DFT results

When Rb2US4 in I4/mmm is calculated with r²SCAN+rVV10, the density ρ is 4.11 g/cm^3, the formation energy ΔE_cp relative to the most competing phases is 25 meV atom⁻¹ and the energy of cohesion is 4.34 eV/atom.

When the (12-30) surface of Th2Mn12P7 in P-6 is calculated with r²SCAN, the specific surface energy is 1.6 J m-2.

When Sc6Zr2N in P-3m1 is calculated with r²SCAN, the largest local moment is 0.72 μ_B, the saturation magnetisation μ_0M_s is 0.31 T and the magnitude of the spin polarization at the Fermi level is 76 %.

Experiment gives SnGeS3 (P21/c) a band gap of 2.23 eV. We ran HSE06 on SnGeS3 in P2_1/c and found that its calculated E_gap is 2.2 eV.

We ran PBEsol on LaBi in Fm-3m and found that its total magnetic moment per atom is 0.0 μ_B/atom.

We ran r²SCAN on K3AuSi4 in Pmmn and found that its density ρ is 3.04 g/cm^3, its formation energy ΔE_cp relative to the most competing phases is -27 meV atom⁻¹ and its energy of cohesion is 3.29 eV/atom.

When Gd2HfB4 in C2/m is calculated with r²SCAN, the bulk elastic modulus is 112 GPa.

We ran r²SCAN on MgZnO2 in I4_1/amd and found that its density ρ is 5.31 g/cm^3, its formation energy ΔE_cp relative to the most competing phases is 46 meV atom⁻¹ and its energy of cohesion is 4.47 eV/atom.